Simulation summary

Formula	Symmetry	expt.	Method	Theoretical VBM–CBM gap [eV]
WOS2	Pmn21	-	r2SCAN+D4	1.21
chalcopyrite lithium indium ditelluride	I-42d	band gap = 1.5 eV (tetragonal, direct)	an optimally tuned hybrid with spin-orbit coupling	2.52
PbFCl-type CaHCl	P4/nmm	-	HSE06	4.97
ZrIr2	Pnma	ZrIr2 (Fd-3m): band gap = 0 eV (a metal, no gap)	r2SCAN	0.00
TlGePS	Pmn21	-	HSE06	1.14
Pt6Pb2P	I4/mmm	-	PBE	0.00
SrTiO3 (strontium titanium trioxide)	R-3c	SrTiO3 (cubic perovskite, Pm-3m): band gap = 3.25 eV	evGW0	4.08
Mg3AlP3	P63mc	-	HSE06	1.41
Be4GaAsTe4	Pmn21	-	r2SCAN+rVV10	2.04
tetragonal bismuth(III) oxychloride	P4/nmm	band gap = 3.2 eV (approximate value)	HSE06	3.56
PaGeTe	P4/nmm	-	r2SCAN	0.00
LiScO2 (lithium scandium oxide)	I41/amd	-	evGW0	7.25